{"compound": "tetragonal AlTlCu₂Se₄", "space_group": "I4̄, tetragonal", "method": "DFT (PBEsol)", "E_f [eV/atom]": -0.39}
{"compound": "Hf3VN4", "space_group": "P-6m2", "method": "r2SCAN meta-GGA", "E_f [eV/atom]": -1.58}
{"compound": "orthorhombic CuNiRhHf", "space_group": "Pmmm, orthorhombic", "method": "HSE06 hybrid DFT", "remark": "doubtful: it includes the strain energy of another functional's geometry", "E_f [eV/atom]": -0.61}
{"compound": "monoclinic Al₃GaP₂Bi₂", "space_group": "C2, monoclinic", "method": "r2SCAN meta-GGA", "E_f [eV/atom]": -0.29}
{"compound": "tetragonal In₂AgAsSe₂", "space_group": "I4̄m2, tetragonal", "method": "MS0", "E_f [eV/atom]": -0.36}
{"compound": "D019 MoCo3", "space_group": "P63/mmc", "method": "OFR2", "remark": "doubtful: it includes the strain energy of another functional's geometry", "E_f [eV/atom]": -0.05, "expt.": "formation enthalpy = -21.2 kJ/mol (298 K, solid-electrolyte emf data)"}
{"compound": "monoclinic La₄S₂TeSeH₄", "space_group": "C2/m, monoclinic", "method": "DFT (PBEsol)", "E_f [eV/atom]": -1.54}
{"compound": "Ta2WSnTe8", "space_group": "P3m1", "method": "vdW-DF-cx", "remark": "doubtful: it includes the strain energy of another functional's geometry", "E_f [eV/atom]": -0.14}